Sr₃Hg₂ in P4/mbm, (100) surface, 4.6 Å film by PBE => avg. NN distance rNN 3.304 Å, z_max − z_min of the slab's atomic positions 3.165 Å, shortest interatomic contact 3.280 Å
Ta₃Br₈ in P-3m1, atomically thin sheet, 2 layers by PBE+D3(BJ) => work function Φ 4.07 eV
In9AlGa2Te3Se9 in P31m by PBE0 (remark: doubtful: it includes the strain energy of another functional's geometry) => ΔE_mix vs. P3m1 In₃GaTeSe₃ and P3m1 In₃AlTeSe₃ -0.547 meV per atom
LiH in Fm-3m by LDA (remark: doubtful: it includes the strain energy of another functional's geometry) => E_f -0.54 eV per atom [measured: formation enthalpy -90.54 kJ/mol (298.15 K)]
GaAlO3 in R32, neutral O vacancy (site 2 of 2), 40-atom cell by PBE => average outward movement of the atoms coordinating the defect site -0.097 Å, maximum displacement of a host atom from its unrelaxed position 0.341 Å
Y2C electride in R-3m, (11-20) surface, 5.4 Å film by PBE => work function Φ 2.92 eV [measured: Y2C (R-3m): work function 2.9 eV (polycrystal, photoelectron spectroscopy)]
W₃Mo₂Si₁₀ in C2/m by PBEsol => E_f -0.51 eV per atom
W₂MoGe₂Si₄ in Fmm2, (100) surface, 9.2 Å film by r2SCAN+SOC => work function Φ 4.36 eV
Au₃In in Pmmn, (100) surface, 4.7 Å film by PBE (remark: doubtful: the k-mesh, or the interpolation on it, may be too coarse) => electronic DOS in a window of about ±0.2 eV centered on the Fermi energy 0.315 states/eV per atom
PtPd₃Ni₂Si₃ in Amm2, (010) surface, 10.6 Å film by PET-OMat-S (machine-learned potential) => surface formation energy 1.75 J/m²
LiBGeO₄ in I-4, (100) surface, 11.3 Å film by SevenNet-0+D3(BJ) (machine-learned potential) => surface formation energy 1.63 J/m²
TaMoS4 in Cm by PBE+D3(BJ) => electronic DOS in a window of about ±0.2 eV centered on the Fermi energy 0.452 states/eV per atom
rutile magnesium difluoride in P4₂/mnm, V_{Mg}× center, under +1.5% of biaxial strain in the (001) plane, 24-atom cell by PBE => M_tot per cell 2 μB, max. atomic spin moment ms 0.350 μB
HfSn2SiO8 in C2 by vdW-DF => ΔE_mix vs. C2 HfSi₃O₈ and C2 HfSn₃O₈ 11.94 meV per atom
MgAg in R-3m, Zn_{Mg} center, 12.5% Zn by PBEsol => unit-cell parameter a 2.989 Å, cell length c 13.71 Å, average nearest-neighbor distance at the 12-coordinate dopant site 2.909 Å, change in cell volume per atom -2.328 %
zinc silicon nitride in P3m1 by PW91 => calculated minimum direct energy gap 0.753 eV
B1 scandium(III) nitride, (001) surface, 13.5 Å film by PET-MAD-S 1.6+D3(BJ) (machine-learned potential) => surface formation energy 1.82 J/m²
Ta₂PdSe₆ in C2/m by rev-vdW-DF2 => unit-cell parameter a 12.58 Å, b-axis length 3.379 Å, cell length c 10.50 Å [measured: a = 12.418, b = 3.369, c = 10.395 Å (layered monoclinic, single crystal, 100 K, synchrotron single-crystal XRD, on the paper's own axes)]
Cs₃RbBr₂I₂ in I4mm by PET-OMat-S (machine-learned potential) => shear modulus (VRH average) 5.01 GPa, Hill-averaged Young's modulus 13.05 GPa, highest zone-center phonon frequency of the computed cell 72.88 cm⁻¹, ΔE_mix vs. P4/mmm Cs₂BrI and P4/mmm Rb₂BrI 3.566 meV per atom, Poisson's ratio (Voigt–Reuss–Hill average) 0.303, vL (polycrystal) 2.076 km/s
CoNi₂Fe in P4/mmm by r2SCAN => total magnetic moment per atom 1.51 Bohr magnetons per atom
TiP-type zirconium monoarsenide, V_{As}× center (site 1 of 2), 32-atom cell, Zr-rich by LDA (remark: doubtful: it includes the strain energy of another functional's geometry) => formation energy E_f 1.89 eV
CoNiSi₄ in Pmmn by LDA (remark: doubtful: it includes the strain energy of another functional's geometry) => E_f -0.57 eV per atom
SrAg₂As₂ in P4/nmm, (100) surface, 11.0 Å film by revPBE+D3(BJ) => electronic DOS in a window of about ±0.2 eV centered on the Fermi energy 0.237 states/eV per atom
Pt₃Zn, (111)-oriented slab, about 9 Å thick, with Ga for the outermost Zn by PBE => electronic DOS in a window of about ±0.2 eV centered on the Fermi energy 0.841 states/eV per atom